crystal  symmetry  case  experiment  theory  remark  result
(0001)-oriented BaMg3 surface  P6_3/mmc, #194  5.4 Å thick layer  -  SCAN+rVV10  doubtful  density of states within about 0.2 eV of the Fermi level 0.659 states/eV per atom
AsCu2La2P  C2/m, #12  -  -  PET-OMat-S (machine-learned potential)  -  volume 21 Å³/atom
CoSiTi  P-62m, #189  iron at the cobalt position (FeCo), 1/9 substitution  -  MACE-MPA-0 (machine-learned potential)  -  substitution energy 0.1 eV
LiAgPb2Te2F2  P-4m2  -  -  vdW-DF-cx  -  calculated band gap 0.8 eV
(1 0 0)-oriented Cl2CuFRb surface  I4/mcm, #140  14.6 Å thick layer  -  DFT (PBEsol)  -  surface energy 0.2 J/m2
Ag2Au2GeSb3  P4/mmm, #123  -  -  rMS-RPBEl  doubtful: it includes the strain energy of another functional's geometry  energy of formation 0.1 eV/atom
InGa3PSb3  R3m  Sn substituting for Ga, 1 in 12  -  TM  doubtful: it includes the strain energy of another functional's geometry  substitution energy 0.8 eV
CaGe2O5  P-1  C substituting for Ge (site 3 of 3), 1 in 8  -  r²SCAN+rVV10  -  calculated widest gap near the Fermi level 3.450 eV; calculated gap between filled and empty levels 3.450 eV
Co2AlGe2  P-3m1  (0001) surface, 14.1 Å film  -  DFT-LDA  -  work function 5.0 eV
Sc3Rh7P4  C2/m  -  -  GAM  -  density of states within about 0.4 eV of the Fermi level 0.567 states/eV per atom
OZr3  P-31c, #163  -  OZr3 (R-3c): volume 17.83 Å³/atom (diffraction)  DFT (PBEsol)  -  volume 17 Å³/atom
Ag4Sn  I4/m, #87  -  -  hybrid DFT (HSE06)  doubtful: it includes the strain energy of another functional's geometry  energy of formation 0.0 eV/atom
CoRuSc6  I4/mmm, #139  -  -  AM05  -  density of states within about 0.2 eV of the Fermi level 1.375 states/eV per atom; largest spin moment on one atom 0.001 μB
V4AuAsN2  P-6m2  -  -  PET-MAD-S 1.6 (machine-learned potential)  -  energy of formation -0.8 eV/atom
AuSbSn  F-43m, #216  neutral gold self-interstitial (Au_i), relative to the pure elements, supercell of 24 atoms  -  hybrid DFT (HSE06)  doubtful: it includes the strain energy of another functional's geometry  defect formation energy 0.8 eV
CuLiNb2Se6  R3, #146  -  -  M06-SX  -  calculated band gap 0.9 eV
BiCuO3  -  slab model of the (100) surface, around 10 Å in thickness, indices relative to the ordered structure's axes, outermost Bi exchanged for P  -  DFT (PBEsol)  -  mean distance to the nearest neighbour 1.856 Å; height between the outermost atoms 8.339 Å; distance from a replaced site to the nearest atom of the rest of the film 1.655 Å
CaMn2C2  Fddd  -  -  DFT (r2SCAN)  -  density of states within about 0.4 eV of the Fermi level 0.461 states/eV per atom; spin polarisation near the Fermi level -33.08 %; largest spin moment on one atom 1.231 μB
HT-TiPtGe  Pnma  (010) surface, 5.8 Å film  -  DFT-LDA  doubtful: it includes the strain energy of another functional's geometry  surface energy 2.3 J/m2
Hf3Ni2Ti2Zr  I4mm, #107  -  -  optB88-vdW  -  density of states within about 0.4 eV of the Fermi level 1.071 states/eV per atom
Hf6MnZn5  Immm  (001) surface, 6.8 Å film  -  hybrid DFT (HSE06)  -  density of states within about 0.2 eV of the Fermi level 0.839 states/eV per atom
InAl4As3Sb2  Cm  (010) surface, 8.4 Å film  -  HSE12  -  ionization energy 5.7 eV
AuPd14Zr  P4/mmm, #123  neutral oxygen in an interstitial position (O_i), supercell size: 32 atoms  -  DFT (r2SCAN)  -  density of states within about 0.4 eV of the Fermi level 1.078 states/eV per atom
Ba6Ni5O15  R32  -  -  PBEsol+U  -  largest spin moment on one atom 1.682 μB
Cd4HgSe2Te3  R3m, #160  -  -  DFT (r2SCAN)  -  hole mass (harmonic mean over directions) 0.139 m_e
Bi2CoHf3ScZr2  Ama2, #40  -  -  r²SCAN+rVV10  -  energy of formation -0.4 eV/atom
DyS  Fm-3m, #225  -  -  hybrid DFT (HSE06)  not the ground state  net moment 2.1 μB/atom
Mg2Al3GaS4Se4  P1  -  -  DFT (PBEsol)  doubtful  hole mass (harmonic mean over directions) 1.202 m_e
ordered In0.5Ga0.5As  Amm2, #38  -  -  DFT (r2SCAN)  -  density of states within about 0.4 eV of the Fermi level 0.326 states/eV per atom
HfPt2Se6Te2Ti  P1, #1  -  -  DFT (r2SCAN)  doubtful: it includes the strain energy of another functional's geometry  energy of formation -0.8 eV/atom
Y3Si  Pnma  -  -  DFT (PBEsol)  -  bulk modulus 58 GPa
C5GeSi6  C222, #21  neutral silicon vacancy (VSi) (4-fold site), supercell size: 48 atoms  -  DFT (PBEsol)  doubtful: the cell isn't fully relaxed  net spin moment of the cell 0.433 μB; largest spin moment on one atom 0.177 μB